Benchmark for C4H6N8S2 (P21/c)

Volume. Calculations give 10.85 Å³/atom with r²SCAN+rVV10. Experiment gives 11.70 Å³/atom (296 K, diffraction).